We ran an optimally tuned hybrid (PBE-based) on BaCu₂SnSe₄ (P3₁21) and found that its tuned fraction of short-range exact exchange is 33.5 % and its spread Ω of the Wannier function used in the optimal tuning is 2.59 Å².
When Sc₃As₂S (Immm) is calculated with r2SCAN+rVV10, with independent particles, the film extinction coefficient at 365 nm is 1.82 and the n_film(365 nm) is 2.86.
We ran r2SCAN on TiCuGeAs (P4/nmm) and found that its crystallographic density Dx is 7.10 g/cm^3, its E_hull (compound itself excluded from the hull) is 68 meV per atom, its cohesive energy is 4.28 eV atom⁻¹ and its DOS at EF is 0.21 per eV per atom.
We ran r2SCAN on CuAsTe (Pnma) and found that its shear modulus μ is 23 GPa and its Young's modulus of elasticity is 61 GPa.
When HfSe2 (P-3m1) is calculated with r2SCAN's bands fitted to HSE06's (with spin-orbit coupling), the HSE06 band gap of the underlying bands, including spin–orbit coupling is 0.65 eV.
When Rb₂Ba(CO₃)₂ (R3̄m) is calculated with r2SCAN, the enthalpy of formation is -2.1 eV atom⁻¹.
When the (112̄1) face of Ta₅Si₃N (P6₃/mcm) is calculated with r2SCAN, the specific surface energy is 2.3 J m-2.
When MgScAlO₄ (R3m) is calculated with r2SCAN+rVV10, the volume is 11 Å^3/atom.
When Cr₂Rh₂N (P4/mmm) is calculated with r2SCAN, the net spin moment is 0.0 μB per atom.
We ran r2SCAN on Pd₂CuCd (I4/mmm) and found that its volume is 15 Å^3/atom.
When BaB₂S₄ (Cc) is calculated with r2SCAN+rVV10, the volume is 21 Å^3/atom. Measurements on it find a volume of 20.99 Å³/atom (diffraction).
We ran r2SCAN+rVV10, calibrated on MgPt2Sn2 (Pmmn) and found that its ¹¹⁹Sn Mössbauer isomer shift is 1.71 mm/s.